First-principles data

Task: estimate the LDA (VWN) result for a (11-20) thin film of ScAlN₂ (~8 Å thick ({110} of the parent cubic lattice)).
Answer: theoretical direct band gap 0.803 eV

Task: estimate the HSE06@PBE result for Li₃AlGa₂S₆ (No. 5).
Answer: theoretical direct band gap 2.590 eV

Q: What does PBEsol+D3 give for Bi₃SbTe₆ (No. 8) (remark: doubtful: the gap is so narrow that the bands may be crossed or inverted)?
A: The theoretical direct band gap is 0.089 eV.

Q: What does HSE give for the (10-10) facet of ScInN₂ (No. 166) (3.8-Å-thick slab)?
A: The theoretical direct band gap is 1.240 eV.

Q: What does GGA-PBE give for the (100) facet of NaLiAsPN₄ (No. 82) (12.4-Å-thick slab)?
A: The theoretical direct band gap is 1.189 eV.

Q: What does WC give for PbCdSeTe (No. 160) (remark: doubtful: the gap is so narrow that the bands may be crossed or inverted)?
A: The theoretical direct band gap is 0.768 eV.

Task: estimate the PBE0@PBE result for the (100) facet of Li₂Bi₂Se₃S (No. 44) (5.6-Å-thick slab).
Answer: theoretical direct band gap 2.225 eV

Task: estimate the r²SCAN result for the (010) facet of orthorhombic magnesium silicon nitride (No. 33) (12.9-Å-thick slab).
Answer: theoretical direct band gap 3.759 eV
Experimentally, MgSiN2 (Pna21) has a smallest direct gap of 6.35 eV (film, optical transmittance).

Q: What does HSE06@PBE give for a sheet of 3R-MoS2 (R3m) (4 layers) (remark: doubtful: the step to a band edge, which was taken from another method's bands, may not hold here)?
A: The theoretical direct band gap is 2.200 eV.

Q: What does HSE06@PBE give for the (11-20) facet of Mg₄SiGe (No. 166) (9.0-Å-thick slab)?
A: The theoretical direct band gap is 0.891 eV.

Task: estimate the DFT-LDA result for the (11-20) facet of CuPt-ordered GaAlAs₂ (8.0-Å-thick slab).
Answer: theoretical direct band gap 1.534 eV

Q: What does DFT-LDA give for a sheet of Janus SnSSe (P3m1) (1 layer)?
A: The theoretical direct band gap is 1.289 eV.

Task: estimate the rSCAN result for a sheet of HfZrSe4 (P2/c) (1 layer).
Answer: theoretical direct band gap 0.887 eV

Q: What does PBE0@PBE give for alpha-NaFeO2-type potassium bismuth sulfide?
A: The theoretical direct band gap is 3.089 eV.
Experimentally, KBiS2 (alloy, Fm-3m) has a band gap of 1.23 eV (diffuse reflectance).

Q: What does HSE06@PBE give for the (11-20) surface of wurtzite SiGe (P63mc) (5.9 Å film, hydrogen-capped)?
A: The theoretical direct band gap is 3.235 eV.

Task: estimate the GGA-PBEsol result for the (11-20) facet of wurtzite indium nitride (8.8-Å-thick slab).
Answer: theoretical direct band gap 0.447 eV
Experiment gives bulk InN (P63mc) a band gap of 0.7 eV (300 K, direct).